Measurements on unstrained BaO2 (I4/mmm) find a volume of 16.52 Å³/atom (diffraction).
Q: What does MACE-MPA-0 (machine-learned potential) give for CaC2-type BaO2 ((100) in-plane biaxial strain of -0.8%)?
A: The mean atomic volume is 17.2 Å³ per atom.

Q: What does PBEsol give for HfNb2TiC4 [C2/m, No. 12]?
A: The mean atomic volume is 11.1 Å³ per atom.

Task: estimate the r2SCAN result for AuInO2 [R-3m].
Answer: mean atomic volume 14.8 Å³ per atom

Task: estimate the revPBE result for HfSn3O8 [P-42m, No. 111].
Answer: mean atomic volume 12.1 Å³ per atom

Q: What does PBE give for ScInN2 [R-3m, No. 166] (+1.5% uniaxial strain parallel to [0001])?
A: The mean atomic volume is 12.4 Å³ per atom.

Q: What does SevenNet-l3i5 (machine-learned potential) give for MoRe3S4Te4 [R3m, No. 160] ((0001) in-plane biaxial strain of -3%)?
A: The mean atomic volume is 21.8 Å³ per atom.

Measurements on unstrained Nb3Sb (Pm-3n) find a volume of 18.24 Å³/atom (diffraction).
Q: What does PBEsol give for Cr3Si-type Nb3Sb ((001) in-plane biaxial strain of +1.6%)?
A: The mean atomic volume is 18.3 Å³ per atom.

Q: What does PBEsol give for WMoO6 [P4mm, No. 99]?
A: The mean atomic volume is 13.9 Å³ per atom.

Task: estimate the PBE result for IrMoO5 [Amm2, No. 38] ((001) in-plane biaxial strain of +1.6%).
Answer: mean atomic volume 13.6 Å³ per atom

Task: estimate the PBEsol result for TaNbRu2 [P4/mmm, No. 123] ((001) in-plane biaxial strain of +0.75%).
Answer: mean atomic volume 15.6 Å³ per atom

Experimentally, ZrGa3 (I4/mmm) has a volume of 17.21 Å³/atom (diffraction).
Task: estimate the PET-MAD-S 1.6 (machine-learned potential) result for ZrGa3 [I4/mmm, No. 139].
Answer: mean atomic volume 17.2 Å³ per atom

Q: What does SevenNet-l3i5 (machine-learned potential) give for Zn2HfSnO6 [R3, No. 146] (-1.5% uniaxial strain parallel to [0001])?
A: The mean atomic volume is 11.7 Å³ per atom.

Q: What does PET-MAD-S 1.6 (machine-learned potential) give for PbSnAs2 [R3m, No. 160]?
A: The mean atomic volume is 35.1 Å³ per atom.

Q: What does GFN1-xTB (tight binding) give for Si5C4Sn [R3m, No. 160] (at a pressure of 4.5 GPa)?
A: The mean atomic volume is 12.8 Å³ per atom.

Task: estimate the revPBE+D3 result for LaI3 [P63/m, No. 176].
Answer: mean atomic volume 39.3 Å³ per atom

Experimentally, SiO2 (P3221) has a volume of 12.56 Å³/atom (298 K, diffraction).
Task: estimate the SevenNet-l3i5 (machine-learned potential) result for low quartz (SiO2).
Answer: mean atomic volume 13.4 Å³ per atom